tetragonal PbMg4P2Sb2 in No. 123 | DFT (PBEsol) | average volume per atom: 26.4 Å³/atom
tetragonal Cr2La2CSi2 in No. 139 | PET-OMat-S (machine-learned potential) | average volume per atom: 19.1 Å³/atom
Si2S3Se in P-1, P-1 order with 50% unlike pairs | HSE06+D3 | average volume per atom: 27.2 Å³/atom
triclinic AlY3La4O12 in No. 2, +2.4% biaxial strain in the (100) plane | r2SCAN meta-GGA | average volume per atom: 14.6 Å³/atom
monoclinic SnCdPb2Se2S2 in No. 6, -0.8% biaxial strain in the (100) plane | MACE-MPA-0 (machine-learned potential) | average volume per atom: 26.1 Å³/atom
tetragonal Al3Ru2Nb in No. 123 | r2SCAN meta-GGA | average volume per atom: 14.4 Å³/atom
tetragonal Al3CuCo2 in No. 123, -0.75% biaxial strain in the (100) plane | AM05 | average volume per atom: 11.7 Å³/atom
Ag2InO4 in I41/a | r2SCAN meta-GGA | average volume per atom: 12.0 Å³/atom
monoclinic In3PAs2 in No. 6, Pm order with 50% unlike pairs | GFN1-xTB (tight binding) | average volume per atom: 27.5 Å³/atom
tetragonal RuEuAs in No. 129 | HSE06+D3(BJ) | average volume per atom: 19.9 Å³/atom
tetragonal AlGaSrS4 in No. 125 | r2SCAN+D3(BJ)-ATM | average volume per atom: 23.4 Å³/atom
cubic Ti3Te in No. 223, -1% uniaxial strain along [001] | PET-MAD-S 1.6 (machine-learned potential) | average volume per atom: 17.2 Å³/atom
tetragonal InCd6Sb in No. 139 | DFT (PBEsol) | average volume per atom: 23.1 Å³/atom
tetragonal Ga2CuTlTe4 in No. 121 | PET-OMat-S (machine-learned potential) | average volume per atom: 34.0 Å³/atom
monoclinic CdAl7Ir2Ca2 in No. 10 | DFT (PBEsol) | average volume per atom: 19.0 Å³/atom
Si4CSn3 in Pmm2, +2% biaxial strain in the (001) plane | PET-MAD-S 1.6 (machine-learned potential) | average volume per atom: 22.5 Å³/atom
rhombohedral BiMgSeS in No. 160 | DFT (PBEsol) | average volume per atom: 22.3 Å³/atom
n-butane (C4H10), -3.6% biaxial strain in the (001) plane | r2SCAN+D3(BJ) (remark: doubtful: two programs disagree under rVV10) | average volume per atom: 7.1 Å³/atom
tetragonal Cr5Ta3 in No. 123 | BEEF-vdW | average volume per atom: 14.1 Å³/atom
trigonal InBP2 in No. 156 | PET-OMat-S (machine-learned potential) | average volume per atom: 18.1 Å³/atom
TaPtSi in Pnma, +1.5% biaxial strain in the (001) plane | r2SCAN+D3(BJ)-ATM+SOC | average volume per atom: 15.2 Å³/atom
tetragonal diplatinum silicide in No. 139, +2.4% biaxial strain in the (100) plane | DFT (PBEsol) | average volume per atom: 15.6 Å³/atom [experiment: unstrained Pt2Si (I4/mmm): volume = 15.49 Å³/atom (diffraction)]
rhombohedral Hf2CuZnO6 in No. 146 | r2SCAN meta-GGA (remark: doubtful) | average volume per atom: 11.4 Å³/atom
trigonal Al2GaP3 in No. 156, +0.8% uniaxial strain along [0001] | GFN1-xTB (tight binding) | average volume per atom: 21.9 Å³/atom